Simulation summary

crystal  symmetry  case  functional  remark  result  experimental value
rhombohedral yttrium lutetium oxide YLuO$_3$  R3c  (11$\bar{2}$0) surface, 8.5 Å thin film  hybrid DFT (HSE06)  -  computed direct band gap 4.635 eV  -
BiGaO3  R-3  -  hybrid DFT (HSE06)  doubtful: it relaxed to a cell whose proportions differ from the given one's by over 8%  computed direct band gap 4.681 eV  -
trigonal strontium arsenide  P$\bar{3}$m1  -  hybrid DFT (HSE06)  -  computed direct band gap 1.416 eV  -
orthorhombic Ba$_3$SiI$_2$  Fddd  (0 1 0) surface, 6.9 Å thin film  hybrid DFT (HSE06)  -  computed direct band gap 0.941 eV  -
rhombohedral hafnium titanium nickel silicide HfTiNi$_2$Si$_2$  R3m  (11$\bar{2}$0) surface, 7.9 Å thin film  DFT (LDA)  doubtful: the gap is so narrow that the bands may be crossed or inverted  computed direct band gap 0.148 eV  -
cubic potassium strontium rhodium hydride KSrRhH$_6$  F$\bar{4}$3m  (1 1 0) surface, 5.4 Å thin film  hybrid DFT (HSE06)  -  computed direct band gap 4.694 eV  -
rhombohedral hafnium disulfide  R$\bar{3}$m  two-dimensional (2D) nanosheet, 2-layer  HSE06+D3  -  computed direct band gap 2.969 eV; direction-averaged hole mass m$_h$ (harmonic mean) 0.258 m_e  -
K2ThAu2Te4  C2/m  (100) surface, 8.1 Å film  MS-B86bl  -  computed direct band gap 0.714 eV  -
In5P2As3  C2  (100) surface, 19.0 Å film  HISS  -  computed direct band gap 1.606 eV  In5P2As3 (alloy, F-43m): band gap = 0.79 eV (film, 77 K, photoluminescence)
cubic silver antimony telluride  Fd$\bar{3}$m  (1 1 0) surface, 6.0 Å thin film  hybrid DFT (HSE06)  -  computed direct band gap 1.198 eV  -
Al5P2AsSb2  Imm2  (100) surface, 4.1 Å film  DFT (r2SCAN)  -  computed direct band gap 2.265 eV  -
trigonal InAl$_2$P$_2$Sb  P3m1  (11$\bar{2}$0) surface, 6.1 Å thin film  DFT (r2SCAN)  -  computed direct band gap 0.446 eV  -
orthorhombic barium indium phosphide BaInP  Pnma  (1 0 0) surface, 3.8 Å thin film  hybrid DFT (HSE06)  -  computed direct band gap 0.933 eV  -
tetragonal barium peroxide  -  (1 0 0) surface, 15.1 Å thin film  hybrid DFT (HSE06)  -  computed direct band gap 3.248 eV  -
monoclinic scandium copper selenide ScCuSe$_2$  C2/m  (1 1 0) surface, 11.1 Å thin film  HSE12s  -  computed direct band gap 2.312 eV  -
trigonal tristrontium dibismuthide  P$\bar{3}$m1  (11$\bar{2}$0) surface, 5.6 Å thin film  hybrid DFT (HSE06)  -  computed direct band gap 0.802 eV  -